Simulation summary

PBE0 run on K2Au2SnS4 (P-1), structure relaxed with r2SCAN+rVV10 finished: calculated direct gap Eg^dir = 3.61 eV
BEEF-vdW run on Mn2Al3Si3O11(OH)3 (P21/m) finished: elastic stiffness c33 = 249 GPa, elastic stiffness c44 = 54.0 GPa, elastic stiffness c66 = 83.8 GPa
r²SCAN+D4 run on B1 LiF finished: cell parameter a = 3.981 Å; vs experimental value: a = 4.02 Å (X-ray diffraction)
GGA-PBEsol run on galenobismutite (PbBi2S4) finished: calculated energy band gap = 0.97 eV